First-principles data

Mg6Pd2Cu (space group P-3m1)
functional: DFT-PBEsol
elastic constant C33: 118.3 GPa
elastic constant C44: 13.33 GPa
Poisson's ratio (Hill average): 0.360
longitudinal speed of sound in a polycrystal: 4.569 km/s
transverse speed of sound in a polycrystal: 2.135 km/s
elastic Debye temperature: 277.0 K

LaTaN2O(010) (space group Pmc2_1), film thickness 11.3 Å
functional: hybrid DFT (HSE06)
surface energy: 1.63 J/m²

RhAg2F8(100) (space group C2/m), film thickness 9.6 Å
functional: r2SCAN-L
remark: doubtful
work function: 7.18 eV

ordered GeSb2S0.5Te3.5 (space group Cm), neutral Sb monovacancy (site 1 of 4), 42-site supercell
functional: DFT (LDA)
theoretical gap between filled and empty levels: 0.000 eV

YPd2Sn2 (space group P4/nmm)
functional: DFT-PBEsol
lowest optical phonon at the zone centre (negative if imaginary): 34.20 cm⁻¹

Sc2W2C3 (space group P-1), Ta-for-W substitution, site fraction 1/10
functional: MS1
density of states within about 0.4 eV of the Fermi level: 0.319 states/eV per atom

MgZrPdCu (space group F-43m), neutral Mg-on-Pd antisite defect, 32-site supercell
functional: MS1
density of states within about 0.4 eV of the Fermi level: 0.602 states/eV per atom

BNbO4(110) (space group F-43m), film thickness 8.1 Å
functional: hybrid DFT (HSE06)
mean distance to the nearest neighbour: 1.522 Å
distance between the film's outermost nuclei: 7.843 Å
shortest distance between two atoms: 1.255 Å

In2MnTi2S6 (space group C2/m)
functional: DFT (r2SCAN)
formation energy: -1.12 eV per atom

KCuTe (space group P6_3/mmc)
functional: mBEEF
remark: doubtful: it includes the strain energy of another functional's geometry
formation energy: -0.72 eV per atom

CoTcCl6 (space group P-31m), neutral Tc-on-Cl antisite, 24-atom cell
functional: MGGAC
remark: doubtful
net spin moment of the cell: 8.005 μB

Ag2Cu7Al3 (space group Imm2)
functional: DFT (LDA)
remark: doubtful: it includes the strain energy of another functional's geometry
formation energy: -0.15 eV per atom

CaBe2N2 (space group I4/mcm), As substituting for N, 1 in 16
functional: r2SCAN0
theoretical widest gap near the Fermi level: 3.987 eV
theoretical gap between filled and empty levels: 3.987 eV

Ga3NPSb(100) (space group Imm2), film thickness 5.5 Å
functional: DFT-PBEsol
density of states within about 0.2 eV of the Fermi level: 0.209 states/eV per atom

Ca3Pd2In3Ge (space group P-62m)
functional: SevenNet-0 (machine-learned potential)
bulk modulus: 56 GPa

Ag5BiTe6 (space group C2/m)
functional: SCAN+rVV10
remark: doubtful: it includes the strain energy of another functional's geometry
formation energy: -0.02 eV per atom

Ir3Rh2Cu2 (space group Imm2)
functional: BLYP
density of states within about 0.4 eV of the Fermi level: 1.092 states/eV per atom

MgScPd4Ga2 (space group R-3m), neutral Sc monovacancy, 32-site supercell
functional: r2SCAN+D3(BJ)-ATM
density of states within about 0.4 eV of the Fermi level: 0.443 states/eV per atom

NiIn2(010) (space group Fddd), film thickness 4.7 Å
functional: hybrid DFT (HSE06)
remark: doubtful: it includes the strain energy of another functional's geometry
surface energy: 0.88 J/m²

CaPt4Au8 (space group C2/m), neutral Au-on-Pt antisite defect, relative to the pure elements, supercell of 26 atoms
functional: hybrid DFT (HSE06)
remark: doubtful: it includes the strain energy of another functional's geometry
formation energy: 0.09 eV

CsHSe(11-20) (space group R3m), film thickness 16.8 Å
functional: HLE17
theoretical smallest direct gap: 3.736 eV

CeHg (space group Pm-3m)
functional: DFT (r2SCAN)
magnetic moment: 0.74 μB per atom

Li4SrAs2(11-20) (space group R-3m), film thickness 4.4 Å
functional: DFT (LDA)
theoretical band gap: 0.54 eV

HfTiInN (space group P-3m1), (11-20) surface, 7.9 Å film
functional: DFT (r2SCAN)
surface energy: 1.83 J/m²

ordered HfSe1.5Te0.5 (space group C2/m)
functional: OFR2
density of states within about 0.4 eV of the Fermi level: 0.142 states/eV per atom

ScPt2Ag (space group I4/mmm), Hf substituting for Sc, 1 in 8
functional: DFT-PBEsol
substitution energy: -0.05 eV

BeZn2S3(010) (space group Imm2), film thickness 5.5 Å
functional: r2SCAN+D3(BJ)-ATM
electron affinity: 3.15 eV

Mg3HfNi4 (space group P4/mmm), neutral H interstitial, 32-atom cell, from the pure elements
functional: SevenNet-l3i5 (machine-learned potential)
formation energy: -0.21 eV

PaO2 (space group Fm-3m), Nb substituting for Pa, 1 in 8
functional: DFT (r2SCAN)
substitution energy: 4.40 eV

ZrSe2 (space group R-3m), sheet, 1 layer
functional: vdW-DF-cx
ionization energy: 5.69 eV
expt.: ZrSe2 (P-3m1): ionisation energy 6.12 eV (single crystal, (001) face, photoemission)

Ir4Ni5 (space group I4/mmm), neutral Ir monovacancy, 27-site supercell
functional: r2SCAN+rVV10
density of states within about 0.4 eV of the Fermi level: 1.415 states/eV per atom

HfZr2ZnO (space group Cmc21)
functional: hybrid DFT (HSE06)
volume: 16.7 Å³ per atom